First-principles data

ordered Mg0.75Zn0.25O in Cm, no. 8
functional: G0W0 with the Bethe-Salpeter equation (from r2SCAN)
computed G0W0+BSE optical gap: 4.91 eV
lowest zero-momentum exciton energy EX (G0W0/BSE): 4.91 eV
computed Eb of the optical-gap exciton: 0.47 eV

jeppeite (K2O13Ti6)
functional: G0W0 with the Bethe-Salpeter equation (from r2SCAN)
computed G0W0+BSE optical gap: 3.92 eV
lowest zero-momentum exciton energy EX (G0W0/BSE): 3.98 eV
computed Eb of the optical-gap exciton: 0.85 eV
observed: band gap = 3.5 eV (powder)

Ca2Ge3O8 in C2/m, no. 12
functional: G0W0 with the Bethe-Salpeter equation (from r2SCAN)
remark: estimated for the indirect exciton, with the direct one at 5.76 eV
computed G0W0+BSE optical gap: 5.42 eV

InS3Sc in I4_1/amd, no. 141
functional: G0W0 with the Wannier-Mott model (from r2SCAN)
remark: with the binding by the Wannier-Mott model
computed G0W0+BSE optical gap: 2.71 eV
lowest zero-momentum exciton energy EX (G0W0/BSE): 2.73 eV

Zn3MoN4 in Pmn21
functional: G0W0 with the Bethe-Salpeter equation (from r2SCAN)
remark: estimated for the indirect exciton, with the direct one at 3.28 eV
computed G0W0+BSE optical gap: 3.04 eV

γ-GeMg2O4
functional: G0W0 with the Bethe-Salpeter equation (from r2SCAN)
computed G0W0+BSE optical gap: 6.11 eV
lowest zero-momentum exciton energy EX (G0W0/BSE): 6.11 eV
computed Eb of the optical-gap exciton: 0.45 eV
observed: GeMg2O4 (spinel, Fd-3m): optical gap = 5.1 eV (film, spectroscopic ellipsometry)

Sr2Si5N8 in Pmn21
functional: G0W0 with the Bethe-Salpeter equation (from r2SCAN)
computed G0W0+BSE optical gap: 4.63 eV
lowest zero-momentum exciton energy EX (G0W0/BSE): 4.66 eV
computed Eb of the optical-gap exciton: 0.47 eV
observed: optical gap = 4.4 eV (approximate, reflection spectrum)

FHfN in P2_1/c, no. 14
functional: G0W0 with the Bethe-Salpeter equation (from r2SCAN)
remark: estimated for the indirect exciton, with the direct one at 4.10 eV
computed G0W0+BSE optical gap: 3.63 eV

CMg2 in Fm-3m, no. 225
functional: G0W0 with the Wannier-Mott model (from r2SCAN)
remark: estimated for the indirect exciton, with the direct one at 2.46 eV, and with the binding by the Wannier-Mott model
computed G0W0+BSE optical gap: 1.61 eV

orthorhombic inverse perovskite Ca3GeO in Pnma, no. 62
functional: G0W0 with the Wannier-Mott model (from r2SCAN)
remark: with the binding by the Wannier-Mott model
computed G0W0+BSE optical gap: 0.94 eV
lowest zero-momentum exciton energy EX (G0W0/BSE): 0.94 eV
observed: Ca3GeO (Imma): band gap = 0.8 eV (powder, diffuse reflectance)

Ba3O13V4 in C2/c, no. 15
functional: G0W0 with the Bethe-Salpeter equation (from r2SCAN)
computed G0W0+BSE optical gap: 3.74 eV
lowest zero-momentum exciton energy EX (G0W0/BSE): 3.79 eV
computed Eb of the optical-gap exciton: 1.73 eV

AlSe3Y in Pm, no. 6
functional: G0W0 with the Bethe-Salpeter equation (from r2SCAN)
computed G0W0+BSE optical gap: 2.84 eV
lowest zero-momentum exciton energy EX (G0W0/BSE): 2.90 eV
computed Eb of the optical-gap exciton: 0.35 eV

ZrGe2O6 in P-31m
functional: G0W0 with the Bethe-Salpeter equation (from r2SCAN)
remark: estimated for the indirect exciton, with the direct one at 5.36 eV
computed G0W0+BSE optical gap: 5.15 eV

Zn4Se3S in P-43m
functional: G0W0 with the Wannier-Mott model (from r2SCAN)
remark: with the binding by the Wannier-Mott model
computed G0W0+BSE optical gap: 2.86 eV
lowest zero-momentum exciton energy EX (G0W0/BSE): 2.86 eV

AsCdPSi in I2_12_12_1, no. 24
functional: G0W0 with the Wannier-Mott model (from r2SCAN)
remark: with the binding by the Wannier-Mott model
computed G0W0+BSE optical gap: 1.93 eV
lowest zero-momentum exciton energy EX (G0W0/BSE): 1.93 eV

beta-MoO4Zn
functional: G0W0 with the Bethe-Salpeter equation (from r2SCAN)
computed G0W0+BSE optical gap: 3.28 eV
lowest zero-momentum exciton energy EX (G0W0/BSE): 3.28 eV
computed Eb of the optical-gap exciton: 0.37 eV
observed: optical gap = 3.17 eV (at an unstated temperature, by optical absorption, on a powder of microcrystals)

LiO2Sc in I4_1/amd, no. 141
functional: G0W0 with the Bethe-Salpeter equation (from r2SCAN)
computed G0W0+BSE optical gap: 6.28 eV
lowest zero-momentum exciton energy EX (G0W0/BSE): 6.28 eV
computed Eb of the optical-gap exciton: 0.50 eV

huanzalaite (MgO4W)
functional: G0W0 with the Bethe-Salpeter equation (from r2SCAN)
computed G0W0+BSE optical gap: 4.32 eV
lowest zero-momentum exciton energy EX (G0W0/BSE): 4.35 eV
computed Eb of the optical-gap exciton: 1.08 eV
observed: band gap = 4.95 eV (77 K, excitation threshold of thermally stimulated luminescence)

Ba2O7V2 in P-1, no. 2
functional: G0W0 with the Bethe-Salpeter equation (from r2SCAN)
computed G0W0+BSE optical gap: 3.79 eV
lowest zero-momentum exciton energy EX (G0W0/BSE): 3.83 eV
computed Eb of the optical-gap exciton: 2.26 eV
observed: band gap = 3.09 eV (powder, UV-visible absorption edge)

orthorhombic InLaO3
functional: G0W0 with the Bethe-Salpeter equation (from r2SCAN)
computed G0W0+BSE optical gap: 4.44 eV
lowest zero-momentum exciton energy EX (G0W0/BSE): 4.44 eV
computed Eb of the optical-gap exciton: 0.26 eV

O8SnTi3 in P2, no. 3
functional: G0W0 with the Bethe-Salpeter equation (from r2SCAN)
remark: estimated for the indirect exciton, with the direct one at 3.94 eV
computed G0W0+BSE optical gap: 3.73 eV

BaSc2Te4 in Pnma, no. 62
functional: G0W0 with the Wannier-Mott model (from r2SCAN)
remark: with the binding by the Wannier-Mott model
computed G0W0+BSE optical gap: 1.42 eV
lowest zero-momentum exciton energy EX (G0W0/BSE): 1.42 eV

Mg2Ge3O8 in C2/m
functional: G0W0 with the Bethe-Salpeter equation (from r2SCAN)
remark: estimated for the indirect exciton, with the direct one at 6.16 eV
computed G0W0+BSE optical gap: 5.87 eV

CaGe4O9 in P321, no. 150
functional: G0W0 with the Bethe-Salpeter equation (from r2SCAN)
computed G0W0+BSE optical gap: 5.56 eV
lowest zero-momentum exciton energy EX (G0W0/BSE): 5.63 eV
computed Eb of the optical-gap exciton: 0.52 eV

benitoite-type BaO9Si4
functional: G0W0 with the Bethe-Salpeter equation (from r2SCAN)
remark: estimated for the indirect exciton, with the direct one at 7.07 eV
computed G0W0+BSE optical gap: 6.85 eV

N11Si6Y3 in P4bm, no. 100
functional: G0W0 with the Bethe-Salpeter equation (from r2SCAN)
computed G0W0+BSE optical gap: 4.37 eV
lowest zero-momentum exciton energy EX (G0W0/BSE): 4.43 eV
computed Eb of the optical-gap exciton: 0.43 eV

delafossite AgInO2 in R-3m
functional: G0W0 with the Wannier-Mott model (from r2SCAN)
remark: estimated for the indirect exciton, with the direct one at 2.59 eV, and with the binding by the Wannier-Mott model
computed G0W0+BSE optical gap: 1.70 eV
observed: band gap = 2.0 eV

monticellite (CaMgO4Si)
functional: G0W0 with the Bethe-Salpeter equation (from r2SCAN)
computed G0W0+BSE optical gap: 7.26 eV
lowest zero-momentum exciton energy EX (G0W0/BSE): 7.26 eV
computed Eb of the optical-gap exciton: 0.79 eV

δ-AlLiO2
functional: G0W0 with the Bethe-Salpeter equation (from r2SCAN)
remark: estimated for the indirect exciton, with the direct one at 9.41 eV
computed G0W0+BSE optical gap: 9.18 eV